Calculated properties

Mn [Im-3m]; DFT-LDA (remark: not the ground state); D(E) averaged from about 0.2 eV below to about 0.2 eV above E_F: 2.161 states/eV per atom; average Fermi velocity: 2.728 10⁵ m/s; spin polarization near the Fermi level: 36.99 %; highest spin moment of any atom: 0.647 μB [measured: Mn (I-43m): ordered moment 0.6 μB (for Mn)]
TiNiAl2 [I4/mmm], under uniaxial strain of +1.5% in the [001] direction; r2SCAN meta-GGA; D(E) averaged from about 0.2 eV below to about 0.2 eV above E_F: 0.610 states/eV per atom; average Fermi velocity: 3.150 10⁵ m/s; spin polarization near the Fermi level: 41.28 %; highest spin moment of any atom: 1.160 μB
ordered Co2Ge0.5Si0.5 [P-6m2]; DFT (PBEsol); D(E) averaged from about 0.2 eV below to about 0.2 eV above E_F: 1.067 states/eV per atom
TaVCrC [P-3m1], P = 3 GPa; LAK; D(E) averaged from about 0.2 eV below to about 0.2 eV above E_F: 0.535 states/eV per atom
GaSb [I-4m2]; optB88-vdW; D(E) averaged from about 0.2 eV below to about 0.2 eV above E_F: 0.427 states/eV per atom; average Fermi velocity: 11.11 10⁵ m/s
PdCo3GeSi3 [R3], +1% (0001) biaxial strain; DFT (PBEsol); D(E) averaged from about 0.2 eV below to about 0.2 eV above E_F: 0.441 states/eV per atom
Pb3Si5 [Pmm2], +2% (001) biaxial strain; r2SCAN meta-GGA; D(E) averaged from about 0.2 eV below to about 0.2 eV above E_F: 0.192 states/eV per atom; ⟨σ_∥⟩ (tension positive): 1.607 GPa
SrNbO3 [Imma], P = 5 GPa; DFT (PBE); D(E) averaged from about 0.2 eV below to about 0.2 eV above E_F: 0.257 states/eV per atom; relative enthalpy ΔH vs. the Pm-3m polymorph: -7.90 meV/atom
Ag4PdNiSn2 [Pm], +2% (001) biaxial strain; PBE+rVV10L; D(E) averaged from about 0.2 eV below to about 0.2 eV above E_F: 0.401 states/eV per atom
NiCoC2O6 [R-3]; DFT-LDA; D(E) averaged from about 0.2 eV below to about 0.2 eV above E_F: 0.642 states/eV per atom; highest spin moment of any atom: 2.556 μB
CoPd2Au2Cu [Pm]; DFT (PBE) (remark: doubtful); D(E) averaged from about 0.2 eV below to about 0.2 eV above E_F: 0.864 states/eV per atom
VPtTe4 [P2/m], at 4 GPa; rev-vdW-DF2; D(E) averaged from about 0.2 eV below to about 0.2 eV above E_F: 0.562 states/eV per atom; spin polarization near the Fermi level: 41.44 %; highest spin moment of any atom: 1.495 μB